formula; symmetry; case; measured; theory; remark; result
Sn2Pb5Si; R3m, #160; -; -; DFT-r2SCAN; -; volume 37.3 Å³/atom
hafnium(IV) sulfide; Fm-3m, #225; -; -; DFT-PBEsol; -; formation energy -1.29 eV/atom
Ge3Si; Pmn21; -; -; DFT-HSE06; -; calculated band gap 0.76 eV
CsH2SbO4; P2_1, #4; under biaxial strain of -2.25% in the (001) plane; -; DFT-PBE; -; mean electron effective mass 0.63 m_e
Sr2ScCrO5; Ima2, #46; -; -; PBE+U; -; largest spin moment on one atom 2.870 μB
Hg3S2Se; P-3m1; on the lattice of Pb3S2Se; -; DFT-PBE; -; lowest optical phonon at the zone centre (negative if imaginary) -166.0 cm⁻¹
CaAuGe; P-62m, #189; -; CaAuGe (Pnma): volume = 20.76 Å³/atom (diffraction); PET-OMAD-S (machine-learned potential); -; volume 20.2 Å³/atom
AlNbP2I2; P2/m, #10; -; -; DFT (LDA); doubtful: it includes the strain energy of another functional's geometry; formation energy -0.38 eV/atom
ordered Cd0.5Hg0.5Te; R3m, #160; -; -; DFT-PBE; -; bulk modulus 35 GPa
alpha-quartz-type gallium(III) arsenate; P3_121, #152; -2.4% axial strain along [11-20] at fixed cross-section; -; HSE06@PBE; -; calculated smallest direct gap 5.202 eV
InGa2AlO6; R3; +1.5% uniaxial strain along [0001]; -; DFT-PBEsol; -; "energy relative to the unstrained cell 1.654 meV/atom; uniaxial stress, positive in tension 3.800 GPa"
Ga4B3P7; Cm, #8; [001] axis strained uniaxially by +1.5%; -; PET-OMAD-S (machine-learned potential); -; "energy relative to the unstrained cell 2.392 meV/atom; uniaxial stress, positive in tension 3.188 GPa"
PtIr2Al6; Pmmm, #47; under biaxial strain of -1% in the (001) plane; -; DFT-PBEsol; -; volume 16.8 Å³/atom
In2NP; P-4m2, #115; -; -; MACE-MPA-0 (machine-learned potential); -; bulk modulus 77 GPa
ordered Na0.5Li2.5P; P3m1, #156; -; -; DFT-PBEsol; without LO-TO splitting; highest zone-center phonon frequency 454 cm-1
MgZn5O6; C222, #21; [001] axis strained uniaxially by +3%; -; DFT-PBEsol; -; "lattice constant a 4.500 Å; lattice constant b 13.50 Å; lattice constant c 4.696 Å; density 5.206 g/cm³; mean distance to the nearest neighbour 1.974 Å; shortest distance from Mg to its first shell of neighbours 1.970 Å"